DFT results

| crystal | space group | case | experiment | functional | remark | result |
|---|---|---|---|---|---|---|
| barium lead molybdenum oxide (BaPbMo$_{2}$O$_{8}$) | No. 82 | - | - | revTPSS | - | hole mass (harmonic mean over directions) 2.464 m_e |
| In2AlPSb2 | I-4m2 | - | - | DFT (PBEsol) | - | elastic constant C33 77.38 GPa; elastic constant C44 33.71 GPa; Poisson's ratio (Hill average) 0.286; Vickers hardness (empirical estimate) 3.986 GPa; longitudinal speed of sound in a polycrystal 4.211 km/s; transverse speed of sound in a polycrystal 2.305 km/s |
| LiLa3 | Pm-3m | - | - | PET-OMAD-S (machine-learned potential) | - | formation energy 0.00 eV/atom |
| wurtzite zinc oxide | - | +1.5% uniaxial strain along [0001] | unstrained ZnO (P63mc): band gap 3.34 eV | WC | - | calculated smallest direct gap 0.867 eV |
| Hf2N2S | P-3m1 | - | - | DFT (PBEsol) | without LO-TO splitting | highest zone-center phonon frequency 627 cm-1 |
| KLaS2 | R-3m | - | a = 4.265 Å (X-ray diffraction) | DFT (PBEsol) | - | lattice constant a 4.242 Å; lattice constant c 21.70 Å; density 3.568 g/cm³; mean distance to the nearest neighbour 2.966 Å; mean distance from K to its 6 nearest neighbours 3.228 Å |
| zincblende cadmium telluride | No. 216 | - | longitudinal speed of sound 3.35 km/s (zincblende), transverse speed of sound 1.7 km/s (zincblende, 300 K), Debye temperature 160.8 K (from elastic constants, limit T to 0 K) | Stillinger-Weber (force field) | - | longitudinal speed of sound in a polycrystal 2.894 km/s; transverse speed of sound in a polycrystal 1.627 km/s; elastic Debye temperature 165.7 K |
| Ruddlesden-Popper Sr2TiO4 | I4/mmm | at 8 GPa | - | HSE06 hybrid DFT | - | calculated smallest direct gap 3.713 eV |
| intermetallic LiGa$_{2}$Sn | No. 225 | - | - | DFT (PBEsol) | - | lowest optical phonon at the zone centre (negative if imaginary) 94.75 cm⁻¹ |
| intermetallic Mo$_{2}$IrCu | No. 25 | - | - | r2SCAN+D3(BJ)-ATM | - | calculated band gap 0.00 eV |
| sodium thallium sulfide (NaTlS$_{2}$) | No. 166 | - | - | DFT-LDA | - | volume 21.1 Å³/atom |
| indium zinc antimonide (InZnSb) | No. 129 | - | - | LDA (VWN) | - | density of states within about 0.2 eV of the Fermi level 0.362 states/eV per atom |